Calculated properties

Task: estimate the DFT-PBE result for Ga2AlAs3 in Cm (uniaxially strained by -0.5% along [100]).
Answer: volume 23.8 Å³/atom

Task: estimate the DFT-PBE result for InAl2P3 in Imm2 (on the lattice of InAl2As3).
Answer: bulk modulus 43 GPa

Q: What does PET-OMat-S (machine-learned potential) give for L12 TiNi3 in Pm-3m?
A: The shear modulus (Hill average) is 92.43 GPa, the Young's modulus (Hill average) is 239.2 GPa, the elastic constant C11 is 277.6 GPa, the elastic constant C12 is 151.8 GPa, the elastic constant C44 is 119.7 GPa and the Poisson's ratio (Hill average) is 0.294.

Task: estimate the AM05 result for LaCrO3 in Pm-3m (on the lattice of LaVO3).
Answer: largest spin moment on one atom 2.621 μB
In the lab, unstrained LaCrO3 (Pnma) shows an ordered moment of 2.8 μB (powder, for Cr, neutron diffraction).